Simulation summary

ordered CdPbAs0.5PSb0.5 (C2)
functional: DFT-LDA
electronic density of states near the Fermi level (within about 0.2 eV): 0.074 states/eV per atom

MgCa3N (Pm-3m)
functional: r²SCAN+D3(BJ)
cell volume per atom: 24.6 Å³ per atom

Ca3S2Te (P-3m1), (0001) in-plane biaxial strain of -2.25%, no out-of-plane cell relaxation
functional: r2SCAN meta-GGA
wavenumber of the lowest-lying optical phonon at the Brillouin zone centre (negative if imaginary): 102.5 cm-1

Cs3PS3 (R3m)
functional: DFT-LDA
cell volume per atom: 30.4 Å³ per atom

ordered Zn0.25Hg0.75S0.5Te0.5 (R3m)
functional: vdW-DF2
cell volume per atom: 33.1 Å³ per atom

ordered W0.5Mo0.5S1.5Se0.5 (P3m1), +3.6% uniaxial deformation along [0001], cell otherwise fixed
functional: HSE06+D3(BJ)
theoretical Eg^dir: 1.455 eV

ordered W0.5Mo0.5Ru (Cmmm)
functional: PET-OMAD-S (machine-learned potential)
cell volume per atom: 14.4 Å³ per atom

Ge4C (R3m)
functional: PET-OMat-S (machine-learned potential)
remark: without LO-TO splitting
top zone-centre optical mode: 604 cm-1

P-AlTi3C, (001)-plane biaxial strain: +2.4%
functional: GGA-PBEsol
electronic density of states near the Fermi level (within about 0.2 eV): 0.656 states/eV per atom
strain energy Es: 18.72 meV/atom
average in-plane normal stress (+ tensile, − compressive): 8.258 GPa

B3 MgTe, +1% axial strain in the [110] direction
functional: HSE06 hybrid DFT
theoretical Eg^dir: 3.215 eV
lab value: unstrained MgTe (F-43m): band gap 3.5 eV (quoted in the Experimental column of Table 1)

MoPt2Au2 (P-3m1), +2% uniaxial strain along [1-100]
functional: HISS
cell volume per atom: 16.0 Å³ per atom

SnHgAg2S4 (I-42m)
functional: r2SCAN meta-GGA
wavenumber of the lowest-lying optical phonon at the Brillouin zone centre (negative if imaginary): 23.32 cm-1